formula	space group	case	method	remark	result	lab value
BaSrSn	F-43m	temperature: 300	Boltzmann equation in r2SCAN	-	κ_l,avg at T = 300 K (r²SCAN) 2.15 W/m·K; smallest principal value of the lattice thermal conductivity tensor at 300 K from the Boltzmann transport equation with r²SCAN 2.15 W/m·K; max-to-min anisotropy ratio of the phonon thermal conductivity at 300 K from r²SCAN BTE calculations 1.00; r2SCAN Boltzmann-equation mean phonon linewidth relative to frequency at 300 K 2.70 %; wave-like tunneling fraction of the lattice thermal conductivity at 300 K from the Boltzmann transport equation with r2SCAN 3.00 %	-
CsAcSiO4	No. 19	temperature: 300	Boltzmann equation in r2SCAN	-	κ_l,avg at T = 300 K (r²SCAN) 1.23 W/m·K; smallest principal value of the lattice thermal conductivity tensor at 300 K from the Boltzmann transport equation with r²SCAN 1.15 W/m·K; max-to-min anisotropy ratio of the phonon thermal conductivity at 300 K from r²SCAN BTE calculations 1.15; r2SCAN Boltzmann-equation mean phonon linewidth relative to frequency at 300 K 2.70 %; wave-like tunneling fraction of the lattice thermal conductivity at 300 K from the Boltzmann transport equation with r2SCAN 20.00 %	-
LiBe2BO4	I-4	temperature: 300	Boltzmann equation in r2SCAN	-	κ_l,avg at T = 300 K (r²SCAN) 93.7 W/m·K; smallest principal value of the lattice thermal conductivity tensor at 300 K from the Boltzmann transport equation with r²SCAN 87.69 W/m·K; max-to-min anisotropy ratio of the phonon thermal conductivity at 300 K from r²SCAN BTE calculations 1.10; r2SCAN Boltzmann-equation mean phonon linewidth relative to frequency at 300 K 0.30 %; wave-like tunneling fraction of the lattice thermal conductivity at 300 K from the Boltzmann transport equation with r2SCAN 0.24 %	-
YTaRu4SnGe	No. 123	temperature: 300	Boltzmann equation in r2SCAN	without scattering by electrons	κ_l,avg at T = 300 K (r²SCAN) 10.2 W/m·K; smallest principal value of the lattice thermal conductivity tensor at 300 K from the Boltzmann transport equation with r²SCAN 8.49 W/m·K; max-to-min anisotropy ratio of the phonon thermal conductivity at 300 K from r²SCAN BTE calculations 1.31	-
Rb3Ba4AgHf4Nb4O24	No. 215	temperature: 300	Boltzmann equation in r2SCAN	-	κ_l,avg at T = 300 K (r²SCAN) 3.77 W/m·K; smallest principal value of the lattice thermal conductivity tensor at 300 K from the Boltzmann transport equation with r²SCAN 3.77 W/m·K; max-to-min anisotropy ratio of the phonon thermal conductivity at 300 K from r²SCAN BTE calculations 1.00; mean relative phonon linewidth at 300 K (r2SCAN) 2.7 %	-
La2Pt2O7	No. 227	temperature: 300	Boltzmann equation in r2SCAN	-	κ_l,avg at T = 300 K (r²SCAN) 12.4 W/m·K; smallest principal value of the lattice thermal conductivity tensor at 300 K from the Boltzmann transport equation with r²SCAN 12.39 W/m·K; max-to-min anisotropy ratio of the phonon thermal conductivity at 300 K from r²SCAN BTE calculations 1.00; r2SCAN Boltzmann-equation mean phonon linewidth relative to frequency at 300 K 1.60 %; wave-like tunneling fraction of the lattice thermal conductivity at 300 K from the Boltzmann transport equation with r2SCAN 3.00 %	-
Hf2(CN2)N2	No. 164	temperature: 300	Boltzmann equation in r2SCAN	-	κ_l,avg at T = 300 K (r²SCAN) 3.3 W/m·K; smallest principal value of the lattice thermal conductivity tensor at 300 K from the Boltzmann transport equation with r²SCAN 3.01 W/m·K; max-to-min anisotropy ratio of the phonon thermal conductivity at 300 K from r²SCAN BTE calculations 1.15; r2SCAN Boltzmann-equation mean phonon linewidth relative to frequency at 300 K 3.62 %; wave-like tunneling fraction of the lattice thermal conductivity at 300 K from the Boltzmann transport equation with r2SCAN 6.26 %	-
PbNd3MgSb3O14	No. 166	temperature: 300	Boltzmann equation in r2SCAN	-	κ_l,avg at T = 300 K (r²SCAN) 2.73 W/m·K; smallest principal value of the lattice thermal conductivity tensor at 300 K from the Boltzmann transport equation with r²SCAN 2.61 W/m·K; max-to-min anisotropy ratio of the phonon thermal conductivity at 300 K from r²SCAN BTE calculations 1.07; mean relative phonon linewidth at 300 K (r2SCAN) 2.8 %; wave-like tunneling fraction of the lattice thermal conductivity at 300 K from the Boltzmann transport equation with r2SCAN 17.00 %	-
HgTaO3	No. 92	temperature: 300	Boltzmann equation in r2SCAN	-	κ_l,avg at T = 300 K (r²SCAN) 1.79 W/m·K; smallest principal value of the lattice thermal conductivity tensor at 300 K from the Boltzmann transport equation with r²SCAN 1.62 W/m·K; max-to-min anisotropy ratio of the phonon thermal conductivity at 300 K from r²SCAN BTE calculations 1.33; mean relative phonon linewidth at 300 K (r2SCAN) 2.9 %; wave-like tunneling fraction of the lattice thermal conductivity at 300 K from the Boltzmann transport equation with r2SCAN 33.12 %	-
Heusler alloy Ru2TiGe	-	temperature: 300	Boltzmann equation in r2SCAN	without scattering by electrons	κ_l,avg at T = 300 K (r²SCAN) 26.3 W/m·K; smallest principal value of the lattice thermal conductivity tensor at 300 K from the Boltzmann transport equation with r²SCAN 26.29 W/m·K; max-to-min anisotropy ratio of the phonon thermal conductivity at 300 K from r²SCAN BTE calculations 1.00	thermal conductivity 11.2 W/(m K) (polycrystal, 300 K, less the electrons' part, PPMS thermal transport)
vaterite-type thulium borate	No. 15	temperature: 300	Boltzmann equation in r2SCAN	-	κ_l,avg at T = 300 K (r²SCAN) 5.25 W/m·K; smallest principal value of the lattice thermal conductivity tensor at 300 K from the Boltzmann transport equation with r²SCAN 4.63 W/m·K; max-to-min anisotropy ratio of the phonon thermal conductivity at 300 K from r²SCAN BTE calculations 1.37; mean relative phonon linewidth at 300 K (r2SCAN) 2.3 %; wave-like tunneling fraction of the lattice thermal conductivity at 300 K from the Boltzmann transport equation with r2SCAN 8.34 %	-
ZnGeN2	P-4m2	temperature: 300	Boltzmann equation in r2SCAN	-	κ_l,avg at T = 300 K (r²SCAN) 73.3 W/m·K; smallest principal value of the lattice thermal conductivity tensor at 300 K from the Boltzmann transport equation with r²SCAN 63.50 W/m·K; max-to-min anisotropy ratio of the phonon thermal conductivity at 300 K from r²SCAN BTE calculations 1.23; r2SCAN Boltzmann-equation mean phonon linewidth relative to frequency at 300 K 0.42 %; wave-like tunneling fraction of the lattice thermal conductivity at 300 K from the Boltzmann transport equation with r2SCAN 0.34 %	-